Simulation summary

defect chalcopyrite HgGa2Se4 (space group I-4) / DFT-PBEsol / lattice constant a: 5.728 Å / lattice constant c: 10.81 Å / density: 6.140 g/cm³ / mean distance to the nearest neighbour: 2.457 Å [experiment: a = 5.72, c = 10.762 Å (ordered tetragonal), density 6.18 g/cm³ (defect chalcopyrite)]
AsCaO6V (space group Cm), (001) in-plane biaxial strain of -0.5% / DFT-r2SCAN / lattice constant a: 10.30 Å / lattice constant b: 3.691 Å / lattice constant c: 6.919 Å / density: 3.404 g/cm³ / mean distance to the nearest neighbour: 1.765 Å / shortest distance from O to its first shell of neighbours: 1.624 Å
S (space group P3121) / DFT (LDA) (remark: doubtful) / lattice constant a: 4.035 Å
NbO4Sc (space group P-4m2), at p = 10 GPa / DFT-PBE / lattice constant a: 3.472 Å / lattice constant c: 5.116 Å / density: 5.437 g/cm³ / mean distance to the nearest neighbour: 2.005 Å / shortest distance from Sc to its first shell of neighbours: 2.040 Å / longest distance from Sc to its first shell of neighbours: 2.040 Å
As3Ga3InP (space group Pmm2) / DFT-PBE / lattice constant a: 4.104 Å / lattice constant b: 8.197 Å / lattice constant c: 5.805 Å / density: 4.930 g/cm³ / mean distance to the nearest neighbour: 2.464 Å / shortest distance from In to its first shell of neighbours: 2.564 Å
AgIO4 (space group I-42m) / PBE+D3(BJ) / lattice constant a: 5.210 Å / density: 5.140 g/cm³ [experiment: AgIO4 (I41/a): density 5.57 g/cm³]
HfMoN2 (space group P63/mmc), at p = 4 GPa / DFT-PBEsol / lattice constant a: 2.927 Å / lattice constant c: 11.46 Å / density: 11.81 g/cm³ / mean distance to the nearest neighbour: 2.196 Å / mean distance from the Hf site to its 6 nearest neighbours: 2.255 Å
GeN8Si2Sn3 (space group Pm), (001) in-plane biaxial strain of -2.4% / DFT-PBEsol / lattice constant a: 7.791 Å / lattice constant b: 3.115 Å / lattice constant c: 8.167 Å / density: 5.519 g/cm³ / mean distance to the nearest neighbour: 1.856 Å / shortest distance from Sn to its first shell of neighbours: 1.970 Å
BaBi2Mg2 (space group P-3m1), (0001) in-plane biaxial strain of +1.5% / DFT-PBE / lattice constant a: 4.993 Å / lattice constant c: 8.248 Å / density: 5.631 g/cm³ / mean distance to the nearest neighbour: 3.102 Å / shortest distance from Ba to its first shell of neighbours: 3.611 Å / longest distance from Ba to its first shell of neighbours: 3.611 Å [experiment: unstrained BaBi2Mg2 (Al2CaSi2 type, P-3m1): density 5.95 g/cm³ (X-ray density); unstrained BaBi2Mg2 (P-3m1): a = 4.86, c = 8.22 Å (diffraction)]
O3SnZn (space group C2/m), (100) in-plane biaxial strain of +0.8% / DFT-PBE / lattice constant a: 12.95 Å / lattice constant b: 3.303 Å / lattice constant c: 6.224 Å / density: 5.986 g/cm³ / mean distance to the nearest neighbour: 1.991 Å / shortest distance from Zn to its first shell of neighbours: 1.942 Å
Cu (space group Fm-3m), +1.6% uniaxial strain along [111] / DFT (LDA) / lattice constant a: 3.533 Å / density: 9.576 g/cm³ / mean distance to the nearest neighbour: 2.481 Å / shortest distance from Cu to its first shell of neighbours: 2.481 Å / longest distance from Cu to its first shell of neighbours: 2.515 Å / mean transverse strain: -0.445 % [experiment: unstrained Cu (fcc, Fm-3m): a = 3.6 Å (298 K), density 8.933 g/cm³ (293 K, X-ray)]
CaCdISb (space group Pmm2), at p = 1 GPa / DFT-PBE / lattice constant a: 4.959 Å / lattice constant b: 5.403 Å / lattice constant c: 6.274 Å / density: 3.962 g/cm³ / mean distance to the nearest neighbour: 2.897 Å / mean distance from the Sb site to its 4 nearest neighbours: 2.891 Å
CSiSnTa (space group Pmm2), at p = 2.5 GPa / DFT-r2SCAN / lattice constant a: 2.960 Å / lattice constant b: 3.076 Å / lattice constant c: 7.279 Å / density: 8.514 g/cm³ / mean distance to the nearest neighbour: 2.125 Å / shortest distance from Ta to its first shell of neighbours: 2.686 Å
BaNd2FeS5 (space group I4/mcm) / DFT-PBE / lattice constant a: 7.886 Å / lattice constant c: 13.48 Å
Ge2SbScTe5 (space group P3m1) / rev-vdW-DF2 / lattice constant a: 4.214 Å / lattice constant c: 17.04 Å / density: 6.019 g/cm³ / mean distance to the nearest neighbour: 2.929 Å
cubic perovskite AlO3Y (space group Pm-3m) / DFT-PBEsol / lattice constant a: 3.679 Å / density: 5.465 g/cm³ / mean distance to the nearest neighbour: 1.992 Å / shortest distance from Al to another atom: 1.839 Å [experiment: AlO3Y (orthorhombic perovskite, Pnma): density 5.35 g/cm³]
ordered Al0.5Ga0.5P (space group P-4m2), under uniaxial strain of -1.5% in the [110] direction / DFT-PBE / lattice constant a: 3.878 Å / lattice constant c: 5.526 Å / density: 3.170 g/cm³ / mean distance to the nearest neighbour: 2.379 Å / shortest distance from Al to its first shell of neighbours: 2.378 Å / longest distance from Al to its first shell of neighbours: 2.378 Å
ordered MnS0.5Se0.5 (space group P3m1) / DFT-PBEsol / lattice constant a: 4.030 Å / lattice constant c: 13.06 Å / density: 3.995 g/cm³ / mean distance to the nearest neighbour: 2.440 Å
BaGe2MgO8Sr2 (space group P-3m1) / DFT-PBE / lattice constant a: 5.684 Å / lattice constant c: 7.191 Å / density: 5.036 g/cm³ / mean distance to the nearest neighbour: 1.951 Å / shortest distance from Ba to its first shell of neighbours: 2.859 Å / longest distance from Ba to its first shell of neighbours: 2.859 Å
Hf7V (space group P-6m2), (0001) in-plane biaxial strain of +2% / DFT-PBEsol (remark: doubtful) / lattice constant a: 3.205 Å / lattice constant c: 19.04 Å / density: 12.75 g/cm³ / mean distance to the nearest neighbour: 2.969 Å / shortest distance from V to its first shell of neighbours: 2.776 Å / longest distance from V to its first shell of neighbours: 3.205 Å
CdLaLiP2 (space group Pmmm), at p = 5 GPa / DFT-PBEsol / lattice constant a: 3.897 Å / lattice constant b: 4.019 Å / lattice constant c: 5.750 Å / density: 5.904 g/cm³ / mean distance to the nearest neighbour: 2.576 Å / shortest distance from Cd to its first shell of neighbours: 2.647 Å
Co3GeIrSi3 (space group R3), at p = 3 GPa / DFT-PBEsol / lattice constant a: 6.351 Å / lattice constant c: 7.886 Å / density: 9.511 g/cm³ / mean distance to the nearest neighbour: 2.339 Å / shortest distance from Si to its first shell of neighbours: 2.327 Å / longest distance from Si to its first shell of neighbours: 2.919 Å
TaZn2 (space group Cmmm), under uniaxial strain of -1.6% in the [001] direction / DFT-PBEsol / lattice constant a: 3.785 Å / lattice constant b: 12.13 Å / lattice constant c: 3.903 Å / density: 11.55 g/cm³ / mean distance to the nearest neighbour: 2.719 Å / shortest distance from Ta to its first shell of neighbours: 2.719 Å
Sn4S5Se3 (space group P3m1), -0.5% biaxial strain in the (0001) plane / PBE+D3(BJ) / lattice constant a: 3.711 Å / lattice constant c: 23.74 Å / density: 5.114 g/cm³ / mean distance to the nearest neighbour: 2.629 Å / shortest distance from S to its first shell of neighbours: 2.593 Å / longest distance from S to its first shell of neighbours: 2.600 Å